Computed values

Within Stillinger-Weber (force field), Zn2SeS (P3m1) (2 + 2 superlattice) is found to have a volume of 21 Å³/atom.

Within LAK, hexagonal close-packed Li is found to have a volume of 21 Å³/atom. Measurements on it find a volume of 21.34 Å³/atom (78 K, diffraction).

Cd$_{2}$MgZnS$_{2}$Se$_{2}$ (P3m1) ((1+1) SL) was studied in MACE-MPA-0 (machine-learned potential), where its volume equals 26 Å³/atom.

Zr$_{2}$S$_{2}$SeTe (Cm) was studied in rev-vdW-DF2, where its volume equals 25 Å³/atom.